* Y2Sc2InN5 in R3m, +1.5% biaxial strain in the (0001) plane: DFT (PBEsol) hole effective mass m_h* harmonically averaged over directions 0.615 m₀, E_strained − E_unstrained 7.069 meV atom⁻¹, average in-plane normal stress (+ tensile, − compressive) 5.891 GPa
* GeSiO4 in I41md, +1% uniaxial strain along [110]: r2SCAN+D3(BJ) theoretical bandgap energy 3.78 eV
* MnP-type NiSi in Pnma, -2.4% biaxial strain in the (010) plane: DFT-LDA DOS near E_F (about ±0.2 eV) 0.234 states/eV per atom, average in-plane normal stress (+ tensile, − compressive) -4.734 GPa
* PbNa in #221: PET-OMat-S (machine-learned potential) mean atomic volume 28.7 Å3/atom; vs measured: PbNa (I41/acd): volume = 31.04 Å³/atom (diffraction)
* AlCo2Mo in #123: SevenNet-l3i5 (machine-learned potential) (remark: doubtful: the cell is unstable against strain in DFT) G_Hill 31.95 GPa, E_Hill 91.70 GPa, single-crystal elastic constant C11 332.5 GPa, single-crystal elastic constant C12 142.1 GPa, single-crystal elastic constant C13 221.3 GPa, single-crystal elastic constant C33 285.3 GPa
* SnSiO4 in Cmmm, on the lattice of GeSiO4: SevenNet-l3i5+D3(BJ) (machine-learned potential) (remark: without LO-TO splitting) ω_max(Γ) 1052 cm-1
* Mn2TiK6F18 in #164: PBE+U formation energy from the elements -3.07 eV atom⁻¹
* Ga3InP3As in #8, ε_biax = -2% in the (001) plane: PET-OMat-S (machine-learned potential) E_strained − E_unstrained 7.235 meV atom⁻¹, average in-plane normal stress (+ tensile, − compressive) -2.610 GPa